First-principles data

compound & symmetry & functional & remark & ε∞ & experiment \\
\hline
chalcopyrite ZnGeP2 & I-42d, tetragonal & HSEsol & - & 9.76 & electronic permittivity 10.07 (chalcopyrite) \\
chalcopyrite CdGeP2 & I-42d & r2SCANh & - & 9.96 & electronic permittivity 9.85 (chalcopyrite) \\
rhombohedral KIO3 & - & r²SCAN & - & 3.41 & - \\
bixbyite Sc2O3 & - & B3LYP & - & 3.96 & electronic permittivity 3.96 (square of refractive index) \\
MnWO4 & P2/c, monoclinic & HSE06+D3 & D3 may have made this false & 4.75 & electronic permittivity 5.59 (monoclinic wolframite-type, single crystal, along a, 10 K, polarized infrared reflectivity) \\
CaV2O6 & C2/m, monoclinic & BLYP & it relaxed far from the starting structure & 3.73 & - \\
barite-type PbSO4 & - & HSE & - & 3.26 & - \\
SrGa2O4 & P2_1/c, monoclinic & BLYP & - & 3.35 & - \\